Simulation summary

Calculations on the 197Au Mössbauer parameters of CuAuGa (P4_2/mmc) with DFT (r2SCAN) yield a gold quadrupole splitting Δ of 3.47 mm/s, a principal EFG component V_zz at the Au site of 32.3 ×10²¹ V/m² and an EFG asymmetry parameter η at the Au site of 0.28.
With r2SCAN+SOC, we obtain for Nb4FeP (P4/mcc) a magnetic anisotropy energy density of -0.62 MJ/m³ and a MAE of -0.37 meV per magnetic atom.
With DFT (r2SCAN), we obtain for triple perovskite LiBa3Os2O9 a Θ_CW of 43 K.
Calculations on cubic C(110) on top of Sc2S3(001) with r2SCAN+rVV10 with HSE06 band edges yield a valence band offset E_v(C) − E_v(Sc2S3) of -0.17 eV and a conduction band offset E_c(C) − E_c(Sc2S3) of 3.20 eV.
Experimentally, BaCrO4 (Pnma) has a band gap of 2.63 eV (powder, UV-visible diffuse reflectance). Calculations on hashemite (barium chromate) (geometry: r2SCAN) with G0W0@HSE06 yield a calculated smallest direct gap of 5.38 eV.
Calculations on TiV6Mo2 (C2/m) with DFT (r2SCAN) yield a Ranganathan–Ostoja-Starzewski anisotropy index of 1.2.
Calculations on U3O8(OH)2 (P-1) with DFT (r2SCAN) yield a h⁺ polaron eff. mass of 19 m0.
With DFT (r2SCAN), we obtain for FeCoNiIr (Pmmm) an EFG asymmetry parameter η at the Co site of 0.62.
Calculations on Mg2PtAl6 (P-3m1) with DFT (r2SCAN) yield a principal EFG component V_zz at the Pt site of -13.1 ×10²¹ V/m² and an EFG asymmetry parameter η at the Pt site of 0.00.
With DFT (r2SCAN), we obtain for Pd3Cu4Au (P4/mmm) a principal EFG component V_zz at the Au site of -7.06 ×10²¹ V/m², an EFG asymmetry parameter η at the Au site of 0.00, a magnitude of e²qQ/h at the Au site of 93.3 MHz and a highest ν_NQR(Au) of 46.7 MHz.
With r2SCAN with HSE06 band edges, we obtain for the point defect P_{Si} in magnesium orthosilicate (Cmc2_1) (in the growth regime where the defect forms most readily) a defect formation energy at mid-gap of 1.63 eV.
Calculations on the point defect Ni_{Sc} in Y3ScO6 (Cmc2_1) (in the growth regime where the defect forms most readily) with r2SCAN with HSE06 band edges yield a defect formation energy at mid-gap of 0.08 eV.
Calculations on electrons in CuP10 (P-1) with HSE06+SOC yield a thermopower S with 1e+21 carriers/cm³ at 600 K of -69 uV/K.
Calculations on LaMgIrSi2 (I-4m2) with DFT (r2SCAN) yield a principal EFG component V_zz at the La site of -0.68 ×10²¹ V/m², a magnitude of e²qQ/h at the La site of 3.39 MHz and a highest ν_NQR(La) of 0.727 MHz.
With DFT (r2SCAN), we obtain for Cu2Au2Si (Fmm2) an EFG asymmetry parameter η at the Cu site of 0.24, a principal EFG component V_zz at the Au site of 12.6 ×10²¹ V/m² and an EFG asymmetry parameter η at the Au site of 0.38.
Calculations on Zr4MnPd3 (P4/mmm) with r2SCAN+SOC yield a magnetic anisotropy energy density of 0.0083 MJ/m³ and a MAE of 0.0077 meV per magnetic atom.
With DFT (r2SCAN), we obtain for the 197Au Mössbauer parameters of CaAu2Al (R-3m) a gold quadrupole splitting Δ of 2.41 mm/s, a principal EFG component V_zz at the Au site of 22.7 ×10²¹ V/m² and an EFG asymmetry parameter η at the Au site of 0.00.
Calculations on hole transport in rhombohedral bismuth(III) telluride with HSE06+SOC yield a thermopower S with 1e+18 carriers/cm³ at 900 K of 10 uV/K.
Calculations on GaPuCl5 (C2/c) with r2SCAN+rVV10 shifted to the HSE06 gap yield a 589 nm absorption coefficient due to k-conserving transitions of 4.5 per μm.
Calculations on a Ru(0001) contact to 1L-BiOCl with r2SCAN+rVV10 with HSE06 band edges (remark: this method failed a lab check: a barrier's change between two contacts, against spectra) yield a Schottky barrier Φ_n of -0.347 eV.
Calculations on MnFe4Zn (P-3m1) with r2SCAN+SOC yield a manganese orbital moment m_orb for S ∥ c of 0.002 μ_B, a zinc orbital moment m_orb for S ∥ c of -0.002 μ_B, a Mn orbital moment for magnetization along the a axis of 0.003 μ_B and a Zn orbital moment for magnetization along the a axis of -0.003 μ_B.
Calculations on C2/c Bi2Se3O10(11-1) on I-42d AgAlTe2(110) with r2SCAN+rVV10 with HSE06 band edges (remark: this method missed its lab check) yield a conduction band offset E_c(Bi2Se3O10) − E_c(AgAlTe2) of -1.01 eV.
Calculations on CrMnGaC (P-6m2) with r2SCAN+SOC yield a magnetic anisotropy energy density of 0.15 MJ/m³ and a MAE of 0.021 meV per magnetic atom.
With HSE06+SOC, we obtain for cubic titanium(IV) sulfide a Seebeck coefficient α at 300 K without doping of -78 uV/K, a Seebeck coefficient α at 600 K without doping of -51 uV/K and a Seebeck coefficient α at 900 K without doping of -27 uV/K.
Calculations on Ba2MnPt4Sn3 (P-4m2) with DFT (r2SCAN) yield an EFG asymmetry parameter η at the Ba site of 0.17.
With r2SCAN+U, we obtain for Ag2NiF4 (Pbam) a Néel transition temperature of 2.3 K, a molecular-field ordering temperature of 4.5 K, a Θ_CW of 1.6 K and a highest magnon speed of 0.27 km/s.
Calculations on La3GaN (Cmcm) with r2SCAN+rVV10 yield a nearest-neighbour bond length d(La–N) of 2.56 Å and a nearest-neighbour bond length d(La–Ga) of 3.19 Å.
Calculations on ytterbium gallium garnet (Yb3Ga5O12) (calculated at 300 K) with DFT (r2SCAN) yield a median phonon mean free path for heat conduction of 190 nm, a median heat-carrier speed of 3.2 km/s and a median lifetime of heat-carrying phonons of 37 ps.
With r2SCAN+SOC, we obtain for GdZnAsO (P4/nmm) a magnetic anisotropy energy density of -0.29 MJ/m³ and a MAE of -0.12 meV per magnetic atom.
Calculations on hole transport in CsDyS2 (R-3m) with r2SCAN+SOC yield a peak relaxation-time-normalized power factor at 300 K with S at least 100 μV K⁻¹ in absolute value of 7.7 ×10¹⁰ W/(m K² s).
With HSE06+SOC, we obtain for BaAuSe3 (P2_1/m) a Seebeck coefficient α at 300 K without doping of 0 uV/K and a Seebeck coefficient α at 600 K without doping of 0 uV/K.
With r2SCAN with HSE06 band edges, we obtain for the point defect Cl_{O} in calcium metavanadate (C2/m) (4i site at (0.09, 0, 0.73), under the growth conditions most favorable for the defect) a defect formation energy at mid-gap of 0.43 eV.